DFT results

HRbTeZn (P21/m, No. 11) / r²SCAN / shear modulus of elasticity: 8 GPa / Young's modulus (Y): 20 GPa
GeNTi2 (P63/mmc, No. 194) / r²SCAN / shear modulus of elasticity: 95 GPa / Young's modulus (Y): 242 GPa
antifluorite Mg2Sn (Fm-3m) / r²SCAN / shear modulus of elasticity: 37 GPa / Young's modulus (Y): 87 GPa; vs lab value: shear modulus = 34.2 GPa (single crystal, isotropic average of measured single-crystal elastic constants)
CsRhTe2 (R-3m, No. 166) / r2SCAN+rVV10 / shear modulus of elasticity: 25 GPa / Young's modulus (Y): 65 GPa
C3HfTa2 (Immm, No. 71) / r²SCAN / shear modulus of elasticity: 224 GPa / Young's modulus (Y): 542 GPa
CoFe5HfSc2 (P-3m1, No. 164) / r²SCAN / shear modulus of elasticity: 80 GPa / Young's modulus (Y): 200 GPa
Cl4Ti (P21/c, No. 14) / r2SCAN+U / shear modulus of elasticity: 3 GPa / Young's modulus (Y): 6 GPa
Mo2Se6W (Cmcm, No. 63) / r²SCAN / shear modulus of elasticity: 26 GPa / Young's modulus (Y): 63 GPa
As5Hf4Si3 (Pmm2, No. 25) / r²SCAN / shear modulus of elasticity: 80 GPa / Young's modulus (Y): 199 GPa
TlGd4Al3Ta2O16 (Pc) / r2SCAN+rVV10 / shear modulus of elasticity: 61 GPa / Young's modulus (Y): 155 GPa
In3Al7Sb10 (C222) / r2SCAN+rVV10 / shear modulus of elasticity: 29 GPa / Young's modulus (Y): 73 GPa
ScTa24As16S16 (Pm) / r²SCAN / shear modulus of elasticity: 59 GPa / Young's modulus (Y): 144 GPa